G₀W₀@r2SCAN (with r2SCAN's spin-orbit coupling added) gives CsHgSbTe3 (Cc) a calculated G0W0+SOC direct band gap of 1.47 eV and a calculated G0W0+SOC direct–fundamental gap difference of 0.18 eV.

r2SCAN meta-GGA predicts that LiZn2Ge (Fm-3m) has a net magnetization of 0.00 Bohr magnetons per atom.

HSE06 with spin-orbit coupling where it matters, over all directions predicts that Sr4Sb2Se (Cc) (carriers: both) has an electron band mass of 0.34 m_0.

Experimentally, Fe2N (ζ, Pbcn) has a saturation moment per atom of 0.033 μB (0 K). r2SCAN meta-GGA gives Fe2N (P-3m1) a net magnetization of 0.00 Bohr magnetons per atom.

r2SCAN meta-GGA gives HgGa4P4Se(11-20) surface (R3m) an IP of 5.51 eV.

the Bethe-Salpeter equation (on r2SCAN's bands, from G0W0's gap) gives Li5Ag(PO4)2 (Pm) (gap: G0W0) a calculated lowest dipole-allowed excitonic transition energy (using the G_0W_0 gap) of 6.18 eV.

r2SCAN meta-GGA gives SrRhAl3Si3 (Pmm2) a bulk modulus K of 98 GPa.

Experimentally, Li2O2 (P63/mmc) has a volume of 8.47 Å³/atom (diffraction). r2SCAN meta-GGA predicts that Li2O2 (R3m) has an average volume per atom of 9.1 Å³ per atom.